First-principles data

crystal & space group & system & lab value & method & remark & result \\
\hline
O4SnZn2 & I4_1/amd & at 9 gigapascals & - & rigid-ion Morse (force field) & - & volume 10 Å³/atom \\
CaO6Ta2 & C2/m & - & - & DFT (LDA) & doubtful: it includes the strain energy of another functional's geometry & energy of formation -3.3 eV/atom \\
CaGa2Mg2N4 & Cm & at the lattice parameters of CaMg2Al2N4 & - & DFT-HSE06 & - & computed band gap 3.1 eV \\
Ge2Ti & P6_222 & - & - & HISS & - & lowest optical phonon at the zone centre (negative if imaginary) 110.2 cm⁻¹ \\
AgBS2 & I-42d & - & - & DFT-PBEsol & - & mean electron mass 0.37 m_e \\
Nb3W5 & Im-3m & - & - & r2SCAN+SOC & - & density of states within about 0.2 eV of the Fermi level 0.430 states/eV per atom \\
Cd2SSe3Zn2 & Amm2 & - & - & r2SCAN-L & - & mean electron mass 0.12 m_e \\
BaMgO2 & P4/mmm & - & - & DFT-PBEsol & doubtful: the cell and its end members may not have kept one structure & energy of mixing from MgO and BaO in the Fm-3m structure 601.4 meV/atom \\
Au3FrS2 & P-3m1 & - & - & TM & - & computed band gap 1.6 eV \\
Al4BiNP2 & P-4m2 & - & - & DFT-HSE06 & - & volume 19 Å³/atom \\
scheelite-type ScVO4 & I41/a & -1.5% biaxial strain in the (001) plane & unstrained ScVO4 (I41/amd): optical gap = 3.49 eV (77 K, lowest band of the luminescence excitation spectrum) & DD-r2SCANH & - & computed smallest direct gap 4.434 eV \\
BeMg2Te5Zn2 & R3m & under uniaxial strain of +1.2% in the [1-100] direction & - & DFT-PBEsol & without LO-TO splitting & top optical phonon 469 cm-1 \\
Fe3Ge & Pm-3m & - & Fe3Ge (P63/mmc): volume = 12.21 Å³/atom (diffraction) & mBEEF & - & volume 12 Å³/atom \\
Al2NP & R3m & ε_biax = -4.5% in the (0001) plane & - & DFT-PBEsol & - & volume 14 Å³/atom \\
Zr2VB4 & Immm & - & - & HSEsol & - & volume 11 Å³/atom \\
C4Ta3Zr & I4/mmm & - & - & DFT-PBEsol & - & computed band gap 0.0 eV \\